First-principles data

When N-phase sodium niobate is calculated with HSE06, the computed band gap is 4.13 eV. In experiments on NaNbO3 (Pbcm), the band gap is 3.78 eV (295 K, spectroscopic ellipsometry).
When RbSn2PCl6 (P4/mmm) (+2.4% equibiaxial strain in (100), other strain components zero) is calculated with SCAN, the computed band gap is 0.00 eV.
We ran PBEsol on Sn2Si4C5Ge (Cm) (+6.75% shear, axes [010] and [100]) and found that its computed band gap is 0.00 eV.
We ran PBEsol on Hf2N (P42/mnm) (+1.2% biaxial strain in the (110) plane) and found that its computed band gap is 0.00 eV.